| formula | space group | case | method | result | observed |
|---|---|---|---|---|---|
| La$_2$Co$_2$O$_3$Se$_2$ | No. 139 | spins antiparallel between neighbouring (101) planes | hybrid DFT (HSE06) | highest spin magnetic moment among all atomic sites 2.542 μ_B | La2Co2O3Se2 (I4/mmm): ordered moment = 3.29 μB (for Co, neutron powder diffraction) |
| PbMn4SeTe4 | R3m | - | DFT (PBEsol) | density of states within about 0.2 eV of the Fermi energy 0.583 states/eV per atom; spin polarization near the Fermi level -61.33 %; highest spin magnetic moment among all atomic sites 4.331 μ_B | - |
| ZrTaN$_2$ | No. 164 | using the ZrMoN$_2$ cell parameters | DFT (PBE) | density of states within about 0.2 eV of the Fermi energy 0.387 states/eV per atom; average band velocity magnitude at E$_F$ 5.188 10⁵ m/s | - |
| HfSnS$_4$ | No. 156 | - | r2SCAN+D3(BJ) | calculated energy band gap 1.51 eV | - |